r²SCAN+rVV10 run on Mg4Ta3MnN8 (#166), neutral Mn on the Ta site (Mn_Ta), 32-atom cell finished: electronic DOS in a window of about ±0.4 eV centered on the Fermi energy = 0.251 states/eV per atom, spin polarization ratio near the Fermi energy = 48.07 %, total spin moment per cell = 12.06 μ_B, maximum site-projected spin moment = 3.947 μ_B
r²SCAN-L run on Mg2Au3Ag3Hg (Cm) (remark: doubtful: it includes the strain energy of another functional's geometry) finished: energy of mixing ΔE_mix (reference states: Mg2Au3Ag4 and Mg2Au3Hg4, both in space group C2/m) = 0.677 meV/atom
OFR2 run on ZrNiGe(010) surface (#62), 7.7 Å film finished: electronic DOS in a window of about ±0.2 eV centered on the Fermi energy = 0.836 states/eV per atom
PBEsol run on Fe2O3 (#167), Sb replacing Fe (Sb_Fe), 1 in 16 (remark: doubtful: the cells may be in different spin or electronic states, so their differences needn't come from the stated change) finished: ΔE_sub = 2.32 eV
DD-r²SCANH run on Mg2SnSiN4 (P2221) finished: calculated widest band gap in the vicinity of the Fermi level = 4.002 eV, calculated gap between the highest occupied and lowest unoccupied levels = 4.002 eV
r²SCAN+SOC run on Zr2Ta2MoC5 (Cm), Sn substituting for Ta (site 1 of 2), 1 in 6 finished: electronic DOS in a window of about ±0.4 eV centered on the Fermi energy = 0.309 states/eV per atom
r²SCAN+SOC run on Zr3CAs (#63), P replacing As (P_As), 1 in 6 finished: electronic DOS in a window of about ±0.4 eV centered on the Fermi energy = 0.400 states/eV per atom
PBEsol+SOC run on D03 Fe3Ga finished: electronic DOS in a window of about ±0.4 eV centered on the Fermi energy = 0.986 states/eV per atom, maximum site-projected spin moment = 2.360 μ_B, maximum absolute local orbital moment = 0.065 μ_B [experiment: ordered moment = 1.7 μB (for Fe)]
r2SCAN run on Rb2AgTaS4 (Fddd), (010) surface, 6.8 Å film finished: ionization potential (IP) = 4.95 eV
r²SCAN+rVV10 run on NbW2MoTe8 (#25) finished: a = 3.586 angstrom, cell length b = 14.10 angstrom, lattice parameter c = 6.202 angstrom
HSE12s run on TaNbPdS6 (#8) (remark: doubtful) finished: calculated band gap = 0.28 eV
r2SCAN run on In5P2As2Sb (Cm) finished: calculated lowest direct band-gap energy E_dir = 0.157 eV
r2SCAN run on Ge3N4 (#141), Bi replacing Ge (Bi_Ge) (4-fold site), 1 in 12 finished: calculated gap between the highest occupied and lowest unoccupied levels = 0.000 eV
PET-MAD-S 1.6 (machine-learned potential) run on PdNi4In (#216), Pb replacing In (Pb_In), 1 in 4 finished: ΔE_sub = 1.24 eV
MACE-MPA-0 (machine-learned potential) run on Al5N4P (#119), neutral P vacancy (V_P), 50-atom cell, from the pure elements finished: ΔEf = 1.20 eV
r2SCAN run on InAl3P2As2(010) surface (#8), 8.0 Å film finished: ionization potential (IP) = 5.73 eV